Simulation summary

B3 CaS(211) surface | r2SCAN | surface energy 0.70 J/m²
Sr2NdTaO6 (P21/c) | r2SCAN | volume 14.8 Å³ per atom [experimental value: volume = 14.67 Å³/atom (diffraction)]
CuGa$_3$As$_2$Te$_2$ (C2) | r²SCAN+rVV10 | computed band gap 0.50 eV
Cd4TeSe2S (I-42m) | r²SCAN+rVV10 (remark: with a line 87% as strong at 262 cm⁻¹) | frequency of the strongest infrared line 173 cm⁻¹
La$_2$ReO$_5$ (I4/m) | HSE06 | computed band gap 2.13 eV
Ba2SrMoO6 (P21/c) | r²SCANh | computed least direct gap 3.52 eV | computed band gap with spin-orbit coupling 3.45 eV | density 5.88 g/cm³ | energy above competing phases -16 meV/atom
Mg$_2$Ge$_3$O$_8$(11-20) surface (P6$_3$mc) | r²SCAN+U | ionization potential 7.45 eV
MgCd3Te4 (I-42m), temperature: 300, grain: 20 | r2SCAN | lattice thermal conductivity in its best direction at 300 K by the Boltzmann equation in r2SCAN 4.56 W/(m K) | mean lattice thermal conductivity with one isotope of each element at 300 K by the Boltzmann equation in r2SCAN 4.57 W/(m K) | share of the heat-carrying phonons' scattering that is by four-phonon collisions at 300 K by the Boltzmann equation in r2SCAN 24.5 % | free path beyond which half of the heat is carried at 300 K by the Boltzmann equation in r2SCAN 189.4 nm | lattice thermal conductivity along a at 300 K by the Boltzmann equation in r2SCAN 4.56 W/(m K) | lattice thermal conductivity along b at 300 K by the Boltzmann equation in r2SCAN 4.56 W/(m K)
Ca2InTaO6 (P21/c), (010) surface | r²SCAN+rVV10 | surface energy 1.61 J/m²
In$_3$CrO$_6$ (R-3) | r²SCAN+U | shear modulus 72 GPa | Young's modulus 191 GPa
Sr$_3$Cu$_4$Ge$_4$(011) surface (Immm) | r2SCAN | surface energy 0.97 J/m²
BaGe$_2$O$_5$ (Cmce) | strained cells' levels (r²SCAN, without spin-orbit coupling) | holes' deformation potential 2.4 eV